Simulation summary

Task: estimate the GGA-PBEsol result for Ba2HgS3 (Pnma).
Answer: reciprocal of the direction-averaged inverse hole effective mass 0.661 m_0

Q: What does DD-r²SCANH give for the gold aluminum sulfide AuAlS2 (P4_2/m)?
A: The theoretical smallest direct gap is 5.711 eV.

Task: estimate the GGA-PBEsol result for vacancy-ordered double perovskite Rb2TeCl6 (Fm-3m) (remark: without LO-TO splitting).
Answer: highest optical phonon frequency at Γ 288 cm⁻¹
Experimentally, it has a highest zone-centre phonon of 300 cm⁻¹ (powder, Raman).

Q: What does HSE give for C15 Co2Zr (Fd-3m) ((001)-plane biaxial strain: +1.5%)?
A: The density of states within about 0.2 eV of the Fermi energy is 0.861 states/eV per atom, the energy relative to the unstrained structure is 4.011 meV atom⁻¹ and the direction-averaged in-plane stress σip (positive for tension) is 3.242 GPa.

Task: estimate the r²SCAN result for hexagonal SnNi3 (at 4 GPa).
Answer: volume strain εV -2.028 %

Task: estimate the WC result for the Ti-Mn-Ru compound Ti2MnRu3 (P4/mmm).
Answer: volume 13.8 A^3/atom

Task: estimate the GGA-PBEsol result for the cesium rubidium gold antimonide CsRb2Au3Sb2 (R-3m).
Answer: speed of sound (shear waves, polycrystal) 1.142 km s⁻¹ and ΘD (elastic) 118.6 K

Q: What does HSE give for Cu4Ge2Se3S3 (Pmm2) (Pmm2 chemical order, 50% hetero-pairs)?
A: The theoretical band gap is 0.00 eV.

Q: What does GGA-PBEsol give for C13H11Br2N2Sb (Cm) (+2% biaxial strain in the (001) plane)?
A: The energy relative to the unstrained structure is 0.267 meV atom⁻¹ and the direction-averaged in-plane stress σip (positive for tension) is 0.141 GPa.

Q: What does GGA-PBEsol give for nickeline (nickel monoarsenide) ((10-10)-plane biaxial strain: +3%)?
A: The volume is 14.2 A^3/atom.
In experiments on unstrained NiAs (P63/mmc), the volume is 14.07 Å³/atom (diffraction).

Q: What does GAM give for the Ti-Ir-Ni compound TiIr2Ni (I-4m2)?
A: The volume is 13.7 A^3/atom.

Q: What does HSE give for the Nb-V-Ni compound Nb2VNi (Ama2) (-1.6% [010] uniaxial strain)?
A: The volume is 14.8 A^3/atom.

Task: estimate the WC result for HHgOF (Pmn2_1).
Answer: theoretical smallest direct gap 0.429 eV

Task: estimate the PET-OMat-S (machine-learned potential) result for the Mg-Ni-Sn compound MgNi5Sn (P4/mmm) (at the lattice parameters of MgPd5Sn).
Answer: C44 26.81 GPa, isotropic Poisson ratio (VRH) 0.248, longitudinal wave velocity of the polycrystalline aggregate 2.890 km s⁻¹, speed of sound (shear waves, polycrystal) 1.673 km s⁻¹ and ΘD (elastic) 213.4 K

Task: estimate the GGA-PBEsol result for Cr2Ir3Cu (P4/mmm).
Answer: ΔHf -0.11 eV/atom

Task: estimate the r²SCAN+SOC result for the yttrium iron germanide YFe2Ge2 (I4/mmm).
Answer: density of states within about 0.2 eV of the Fermi energy 0.344 states/eV per atom, max. atomic spin moment ms 2.755 μ_B and maximum on-site orbital magnetic moment (absolute value) 0.062 μ_B

Q: What does PET-OMAD-S (machine-learned potential) give for the W-Nb-Mo compound WNb2Mo4 (R3m)?
A: The ΔHf is 0.35 eV/atom.

Q: What does GGA-PBEsol give for the indium chromium oxide In2CrO6 (I-42m)?
A: The lowest zone-center optical phonon frequency (negative if imaginary) is 71.62 cm⁻¹, the mean electronic dielectric constant ε∞ is 5.082, the mean long-wavelength refractive index is 2.254 and the birefringence (ne − no) is -0.008.

Q: What does HSE give for Cd2PbSTe2 (Imm2)?
A: The theoretical band gap is 1.65 eV.

Task: estimate the HSE12s result for V2MoNi (P4/mmm) (at 6 GPa).
Answer: theoretical band gap 0.00 eV

Task: estimate the r²SCAN result for CdMgSn2Pb2Se6 (C2).
Answer: volume 26.4 A^3/atom

Q: What does SG4 give for Al2Ga3N4Sb (Cm) ((001)-plane biaxial strain: +2%)?
A: The density of states within about 0.2 eV of the Fermi energy is 0.184 states/eV per atom.

Task: estimate the r²SCAN+D3(BJ) result for WSBr4 (P-1) (at 1 GPa) (remark: doubtful).
Answer: effective mass of electrons 3.23 m_0

Q: What does r²SCAN give for the calcium zirconium lead oxide CaZrPb2O6 (F-43m)?
A: The volume is 14.6 A^3/atom.

Task: estimate the r²SCAN result for the hafnium tantalum niobium carbide HfTa3Nb3C7 (R3m) (at 2.5 GPa).
Answer: theoretical band gap 0.00 eV

Task: estimate the GGA-PBEsol result for Ga5PAs2Sb2 (I-4m2).
Answer: volume 24.4 A^3/atom

Task: estimate the GGA-PBEsol result for the U-Pt-Sn compound UPtSn (P-62m).
Answer: volume 21.3 A^3/atom
Measurements on UPtSn (F-43m) find a volume of 24.14 Å³/atom (diffraction).

Q: What does vdW-DF2 give for vanadium(IV) oxide (Fm-3m) (at the lattice parameters of WO2)?
A: The ΘD (elastic) is 530.9 K.
Measurements on unstrained VO2.00 (alloy) find a Debye temperature of 700 K (powder, calorimetric, from heat capacity at 150 K, semiconducting phase).

Task: estimate the DD-r²SCANH result for the indium gallium aluminum arsenide InGa2Al3As6 (P3m1).
Answer: theoretical band gap 1.43 eV

Q: What does GGA-PBEsol give for the tantalum titanium manganese boride TaTiMn4B2 (Amm2) (+0.8% [100] uniaxial strain)?
A: The maximum distance from B to its first-shell neighbors is 2.510 Å and the average strain perpendicular to the loading direction is -0.197 %.

Task: estimate the MEAM (force field) result for L10 NiFe (P4/mmm) (+2.25% uniaxial strain along [110], other dimensions held) (remark: without LO-TO splitting).
Answer: highest optical phonon frequency at Γ 252 cm⁻¹

Task: estimate the DFT-LDA result for the magnesium cadmium zinc telluride Mg2Cd2ZnTe5 (R3m) (remark: doubtful: it includes the strain energy of another functional's geometry).
Answer: ΔHf -0.42 eV/atom